Computed values

With hybrid DFT (HSE06), we obtain for cubic rubidium fluorosilicate a calculated band-gap energy of 9.35 eV.

With hybrid DFT (HSE06), we obtain for FeLuY2O in P4/mmm, No. 123 (at 15 GPa) a magnetization M of 0.30 μB per atom.

With DFT (r2SCAN), we obtain for Pt6SiGe3 in C2/m, No. 12 (uniaxially strained by +0.8% along [100]) a distance from Ge to its farthest first-shell neighbor of 2.619 Å and an average lateral strain of -0.310 %.

With DFT (r2SCAN), we obtain for LaAg5Ba2Se5S in Cm, No. 8 (+0.5% isotropic strain within the (010) plane) a calculated Eg (direct) of 1.601 eV.

Calculations on monoclinic tungsten(VI) oxide in P21/c, No. 14 with hybrid DFT (HSE06) (remark: doubtful) yield a calculated Eg (direct) of 2.879 eV. As measured, WO3 (P21/c) has a smallest direct gap of 3.5 eV (direct optical gap, photoelectrochemical).

With hybrid DFT (HSE06), we obtain for GaAlO2 in Cc, No. 9 a calculated band-gap energy of 3.64 eV.

Calculations on HfY2N3 in I4/mmm, No. 139 with hybrid DFT (HSE06) yield a calculated band-gap energy of 0.00 eV.

With hybrid DFT (HSE06), we obtain for CaP2 in P21/m, No. 11 (remark: doubtful: it relaxed to a cell whose proportions differ from the given one's by over 8%; without LO-TO splitting) an ω_max(Γ) of 467 cm-1.

Calculations on Cd6TeSe5 in P31m, No. 157 with B1WC yield a calculated band-gap energy of 1.42 eV.

With MS1, we obtain for YMoB4 in P6/mmm a ΔHf of -0.48 eV/atom.

Calculations on BiAgBaSe3 in P21/m, No. 11 with DFT (r2SCAN) yield a ΔHf of -1.03 eV/atom.

Calculations on BiTaNa2O6 in R3, No. 146 (+1.6% equibiaxial strain in (10-10), other strain components zero) with DFT (PBEsol) yield a static dielectric constant κ of 65.6.

Calculations on HgPb3S4 in P-43m with PET-OMAD-S (machine-learned potential) yield a ΔHf of -0.27 eV/atom.

With PBEsol+U, we obtain for paramontroseite vanadium dioxide (-1% isotropic strain within the (001) plane) a magnetization M of 0.33 μB per atom.

Calculations on SbOCl (antimonyl chloride) in P4/nmm, No. 129 with r2SCAN+D4 yield a calculated Eg (direct) of 2.981 eV.

With TM, we obtain for PtS2 (platinum(IV) sulfide) in R-3m, No. 166 (-1.2% isotropic strain within the (0001) plane) a calculated band-gap energy of 0.75 eV. Experimentally, unstrained PtS2 (P-3m1) has a band gap of 0.7 eV (powder, quoted from Hulliger).